Calculated properties

At the PBEsol level, rhombohedral PtBi2Se [R-3m] shows an incompressibility of 82 GPa. At the r2SCAN level, tetragonal Ca2Ag4Zn3Al [P-4m2] shows an a-axis length of 4.166 angstrom and a c-axis length of 11.64 angstrom. According to MACE-MPA-0 (machine-learned potential), Sr3CaZn2 [P4mm] has a volume of 36 Å³/atom. At the HSE03 level, hexagonal KBaSb [P63/mmc] shows a computed widest DOS gap near the Fermi level EF of 0.688 eV and a computed energy separation between the highest filled and lowest empty states of 0.688 eV. According to HSE06, S substituting for O (site 1 of 8) in HfTiGe2O8 [Pm] (12.5% S) has an a-axis length of 4.623 angstrom, a b-axis length of 3.072 angstrom, a c-axis length of 9.448 angstrom and a relative change in volume per atom of 7.859 %. At the r2SCAN level, monoclinic Nb4SnAuC2 [C2/m] shows a crystal density of 9.565 g/cm3, a mean nearest-neighbour distance of 2.371 angstrom, an a-axis length of 28.74 angstrom, a b-axis length of 3.185 angstrom, a c-axis length of 5.493 angstrom and a lattice parameter β (conventional cell) of 100.8 deg. At the r2SCAN level, an orthorhombic LaNiGe2(010) slab [Pnma] (10.5 Å thick) shows a computed electronic band gap of 0.0 eV. At the SCAN level, a rhombohedral Al5P2Sb3(11-20) slab [R3m] (8.3 Å thick) (remark: doubtful: it includes the strain energy of another functional's geometry) shows an E_surf of 0.6 J m⁻². At the PBEsol level, an Au dopant on an Ag site (AuAg) in cubic Ca2AgIn [Fm-3m] (1/8 substitution) shows a near-Fermi-level density of states (DOS, window half-width ≈ 0.4 eV) of 0.628 states/eV per atom. According to HSE06, an orthorhombic Mg4Sn3(100) slab [Immm] (6.5 Å thick) has an E_vac − EF of 3.8 eV. According to MACE-MPA-0 (machine-learned potential), PBr5 [Pbcm] has a volume of 41 Å³/atom. Measurements on PBr5 (Pbcm) find a volume of 32.83 Å³/atom (diffraction). At the PBEsol level, monoclinic Co2PdPtNi5 [Cm] shows a ΔH_mix relative to Co2Pt2Ni5 (C2/m) and Co2Pd2Ni5 (C2/m) of -1.682 meV/atom, a ν (Hill average) of 0.305, a polycrystalline longitudinal elastic wave velocity vl of 5.671 km/s, an isotropic aggregate VS of 3.002 km/s and a Debye characteristic temperature from elastic data of 442.6 K. At the r2SCAN level, a neutral Sb vacancy in Zr2Sb [I4/mmm] (30-atom cell) shows an average outward relaxation of the first-neighbor shell around the defect of -0.008 angstrom and a maximum host-atom displacement Δr_max of 0.092 angstrom. At the BEEF-vdW level, a rhombohedral Fe2O3(10-11) slab [R-3c] (7.8 Å thick) shows a near-Fermi-level density of states (DOS, window half-width ≈ 0.2 eV) of 0.526 states/eV per atom, a spin polarization near the Fermi level of -66.69 % and a largest single-site spin moment (m_max) of 2.659 μ_B. According to BLYP, a tetragonal Mg5La4Y(110) slab [P4/mmm] (11.0 Å thick) has an E_vac − EF of 2.0 eV. According to OFR2, Re substituting for Pt (site 1 of 2) in D024 TiPt3 [P63/mmc] (1 in 24) (remark: doubtful: the average over energy may be far from the value at the Fermi level itself, and can even change the other way) has a near-Fermi-level density of states (DOS, window half-width ≈ 0.4 eV) of 0.503 states/eV per atom. According to r2SCAN, orthorhombic InGa4PAs4 [Imm2] has a volume of 23 Å³/atom. According to optB88-vdW, an O dopant on a N site (ON) (next to 4 Hf, 1 Mo and 1 Ti) in orthorhombic Hf2TiMoN2 [Amm2] (1/8 substitution) has a near-Fermi-level density of states (DOS, window half-width ≈ 0.4 eV) of 0.578 states/eV per atom. According to r2SCAN, orthorhombic Cd4S3Se [Pmmm] has an incompressibility of 80 GPa. According to HSE06, an orthorhombic PbTe2(001) slab [Pnnm] (9.5 Å thick) has an electron affinity χ of 3.6 eV. According to r2SCAN, the (100) surface of SrMg2Ir2 [I4/mmm] (13.1 Å film) has an E_vac − EF of 3.7 eV. According to r2SCAN, the (100) surface of CaRuCoSi2 [I-4m2] (12.0 Å film) has a near-Fermi-level density of states (DOS, window half-width ≈ 0.2 eV) of 0.549 states/eV per atom. At the LDA level, a monoclinic YZrSe3(010) slab [P21/m] (5.7 Å thick) (remark: doubtful: it includes the strain energy of another functional's geometry) shows an E_surf of 1.0 J m⁻². According to r²SCAN+rVV10, a tetragonal Ti3FeIr2(110) slab [P4/mmm] (8.2 Å thick) (remark: doubtful) has a near-Fermi-level density of states (DOS, window half-width ≈ 0.2 eV) of 0.652 states/eV per atom, a spin polarization near the Fermi level of -21.68 % and a largest single-site spin moment (m_max) of 2.551 μ_B.